Compound, Space group, Case, Method, Remark, Result, expt.
ScGaN2, Pmmn, on the lattice of ScInN2, HSE03, -, computed direct band gap 2.010 eV, -
HfS2 (hafnium disulfide), -, two-dimensional crystal, DFT-HSE06, -, computed direct band gap 2.986 eV, -
β-BiI, C2/m, +1% uniaxial strain along [100], PBE+D3(BJ), -, electron effective mass 0.16 mₑ, "BiI (C2/m): electron mass = 0.15 m_e (2.6e+18 carriers per cm³, in the basal plane, Shubnikov-de Haas cyclotron mass)"
AgP2Ta, "R-3m, No. 166", -, vdW-DF-C09, -, enthalpy of formation -0.2 eV atom⁻¹, -
Au2NiPt, "P-6m2, No. 187", -, MACE-MPA-0 (machine-learned potential), -, elastic stiffness constant C44 28.35 GPa; ν (Hill average) 0.386; polycrystalline longitudinal elastic wave velocity v_l 3.670 km s⁻¹; v_t (polycrystal) 1.580 km s⁻¹; Debye characteristic temperature from elastic data 211.8 K, -
CdHgTe2, P3m1, -, DFT (LDA), without LO-TO splitting, ω_max(Γ) 160 cm⁻¹, -
NbSi2Zr, "Pmmm, No. 47", -, PET-OMAD-S (machine-learned potential), without LO-TO splitting, ω_max(Γ) 398 cm⁻¹, -
ClGePSn, -, "two-dimensional crystal, +2.25% biaxial strain in its plane", DFT-PBEsol, -, electron affinity (EA) 4.4 eV, -
GaAl2As3, Cmcm, at 8 GPa, DFT-PBE, -, mean atomic volume 21 Å³ per atom, -
MgZnO2, R-3m, -0.5% uniaxial strain along [11-20], MACE-MPA-0 (machine-learned potential), -, min. optical phonon freq. at Γ (imag. as negative) 103.3 cm⁻¹, -
HgSSeZn, "P3m1, No. 156", -, Stillinger-Weber (force field), -, mean atomic volume 24 Å³ per atom, -
InGa2Al2Sb5, Cm, -, revTPSS, -, hole conductivity effective mass (directional harmonic mean) 0.101 mₑ, -
C2SiSn, "P3m1, No. 156", -1.5% biaxial strain in the (0001) plane, DFT-PBEsol, -, min. optical phonon freq. at Γ (imag. as negative) 163.3 cm⁻¹, -
CSi7, R3m, -, DFT-r2SCAN, -, DOS within ~0.2 eV of E_F 0.040 states/eV per atom, -
antifluorite dimagnesium carbide, -, -2.4% uniaxial strain along [001], PBE0@PBE, -, computed bandgap 1.9 eV, -
CoNi3Si8, Pmmm, +2% biaxial strain in the (001) plane, DFT (LDA), -, DOS within ~0.4 eV of E_F 0.240 states/eV per atom, -
LaTe6Y, "Amm2, No. 38", +2.4% biaxial strain in the (001) plane, PBE+D3(BJ), -, direction-averaged in-plane stress σ_ip (positive for tension) 3.061 GPa, -
AsGa2N, "P3m1, No. 156", -, DFT-PBEsol, -, DOS within ~0.2 eV of E_F 0.141 states/eV per atom, -
Fe3Mn2, "Fmmm, No. 69", -, DFT-PBEsol, -, total magnetic moment per atom 1.6 Bohr magnetons per atom, -
In2TeSe, -, "sheet, +2% uniaxial strain in its plane, at right angles to a shortest lattice vector", DFT-PBEsol, without LO-TO splitting, ω_max(Γ) 210 cm⁻¹, -
H2INaO2, "Cmcm, No. 63", on the lattice of NaIO2F2, LAK, doubtful, hole conductivity effective mass (directional harmonic mean) 2.276 mₑ, -
In4SbAlAs5P, Cm, -, PET-OMat-S (machine-learned potential), -, mean atomic volume 29 Å³ per atom, -
face-centered cubic nickel, -, -, DFT-PBE, -, total magnetic moment per atom 0.6 Bohr magnetons per atom, saturation moment per atom = 0.6 μB (fcc)
FeNiSiV, "I-4m2, No. 119", at 8 GPa, DFT-PBE, -, unit cell dimension a 4.038 Å; cell length c 5.444 Å; crystallographic density D_x 7.243 g/cm3; average nearest-neighbor distance 2.435 Å; shortest bond length from V to its first coordination sphere 2.435 Å; maximum first-shell bond length around vanadium 2.855 Å, -